PET-OMat-S (machine-learned potential) gives Ti6Mn3Al2Tl [No. 65] (remark: without LO-TO splitting) a maximum zone-center phonon frequency (no LO-TO splitting) of 325 cm^-1. r²SCAN predicts that NaLa2TaS4O2 [No. 1] has a lowest zone-center optical phonon frequency (negative if imaginary) of 65.24 cm^-1, a one-third of the trace of the high-frequency dielectric tensor of 5.813 and a static refractive index n(0) averaged over directions of 2.411. HSE12s predicts that MgZnSn2Se3Te [Cm] has an electron effective mass of 0.22 mₑ. r²SCAN predicts that Sc2InN3 [No. 164] (+1% uniaxial strain along [0001]) has a lowest zone-center optical phonon frequency (negative if imaginary) of 120.5 cm^-1, an average lattice thermal conductivity at 300 K of 13.11 W/(m·K), an in-plane (⊥ c) lattice thermal conductivity at 300 K of 14.53 W/(m·K), a c-axis component of the lattice thermal conductivity tensor at 300 K of 10.28 W/(m·K) and a directionally averaged lattice thermal conductivity at 300 K without isotope scattering of 13.12 W/(m·K). HSE06 predicts that Hf2Mn3Fe [R-3m] (+2% uniaxial strain along [0001], other dimensions held) has a magnetic moment per atom of 1.83 μ_B/atom. PBEsol predicts that Ba6HfO8 [Fm-3m] (at 4 GPa) has a volume per atom of 19.3 Å³/atom. PBEsol predicts that Ti2IrCu5 [C222] has a lowest zone-center optical phonon frequency (negative if imaginary) of 76.88 cm^-1, an electron-phonon interaction constant lambda of 0.165 and an electron mean free path at 300 K of 7.327 nm. PBEsol gives Ir5Ni [No. 123] (+1% biaxial strain in the (110) plane) a volume per atom of 13.6 Å³/atom. PBEsol gives HfNb3PdIn [P1] a formation energy per atom of -0.20 eV per atom. LDA predicts that Al5P4As [I-4] has a formation energy per atom of -0.58 eV per atom. HSE06 predicts that zinc blende indium(III) phosphide has a calculated direct band gap of 1.392 eV. Experiment gives InP (F-43m) a band gap of 1.35 eV (sphalerite, at Γ). rMS-RPBEl predicts that full-Heusler Co2FeAl (-2% biaxial strain in the (001) plane) has a magnetic moment per atom of 1.25 μ_B/atom. Experiment gives unstrained Co2FeAl (Heusler, Fm-3m) a saturation moment per atom of 1.3 μB. PBEsol predicts that Ir2Zn3 [No. 164] has a volume per atom of 15.4 Å³/atom. r²SCAN+D3(BJ) gives BaRaCaSeO6 [No. 216] a calculated direct band gap of 2.977 eV. r²SCAN gives NiCu [No. 38] a formation energy per atom of 0.07 eV per atom. mBJ gives TiSiC2 [No. 115] (at 1.5 GPa) a calculated direct band gap of 1.095 eV. r²SCAN gives zinc hexafluorozirconate (ZnZrF6) [No. 148] (+1.6% uniaxial strain along [0001], other dimensions held) an elastic strain energy of -2.376 meV atom⁻¹ and a tension-positive uniaxial stress of 1.087 GPa. SevenNet-l3i5 (machine-learned potential) predicts that Cd2SnSiSb4 [No. 82] has a bulk modulus K of 38 GPa. SevenNet-l3i5 (machine-learned potential) gives V5Ni [Cmmm] (on the lattice of V5Pt) a lowest zone-center optical phonon frequency (negative if imaginary) of -70.69 cm^-1. MACE-MPA-0 (machine-learned potential) gives Cu4Zn2Al [I4/mmm] a lowest zone-center optical phonon frequency (negative if imaginary) of 49.56 cm^-1. r²SCAN gives Mo6IrPt [No. 123] a density of electronic states g(E) within roughly 0.2 eV on either side of the Fermi level of 0.870 states/eV per atom. HISS gives LaHfIr2 [P4/mmm] (remark: without LO-TO splitting) a maximum zone-center phonon frequency (no LO-TO splitting) of 196 cm^-1. PET-MAD-S 1.6 (machine-learned potential) predicts that iridium dioxide (IrO2) [No. 136] has a volume per atom of 10.6 Å³/atom. As measured, it has a volume of 10.68 Å³/atom (diffraction). SOGGA predicts that Ga7AlN5As3 [No. 156] (-1.5% biaxial strain in the (0001) plane) has a density of electronic states g(E) within roughly 0.4 eV on either side of the Fermi level of 0.105 states/eV per atom, an elastic strain energy of 5.255 meV atom⁻¹ and an average in-plane normal stress (+ tensile, − compressive) of -3.784 GPa. HSE06 gives Ca3As2P [No. 189] (-0.75% uniaxial strain along [0001]) a calculated direct band gap of 1.578 eV, an elastic strain energy of 0.443 meV atom⁻¹ and a tension-positive uniaxial stress of -0.747 GPa. PBEsol gives W2GaC [No. 160] (on the lattice of V2GaC) a lowest zone-center optical phonon frequency (negative if imaginary) of 124.5 cm^-1. r²SCAN+SOC gives ZrWS4 [P-6m2] a density of electronic states g(E) within roughly 0.2 eV on either side of the Fermi level of 0.308 states/eV per atom. LDA gives MnPd2Pb [No. 225] a magnetic moment per atom of 1.06 μ_B/atom. vdW-DF2 predicts that MoRh2Zn [No. 123] has a volume per atom of 15.5 Å³/atom. PBEsol gives K2TlInI4 [P2/m] a bulk modulus K of 15 GPa. PBEsol gives MoCuAl4 [No. 139] a bulk modulus K of 111 GPa. r²SCAN+SOC gives B2 CoFe (-2.4% biaxial strain in the (110) plane) a density of electronic states g(E) within roughly 0.2 eV on either side of the Fermi level of 0.401 states/eV per atom, a maximum local spin moment of 2.997 Bohr magnetons and a largest absolute orbital contribution to an atom's magnetic moment of 0.058 Bohr magnetons. In the lab, unstrained CoFe (Pm-3m) shows an ordered moment of 2.9 μB (for Fe, ordered alloy, neutron diffraction and magnetometer).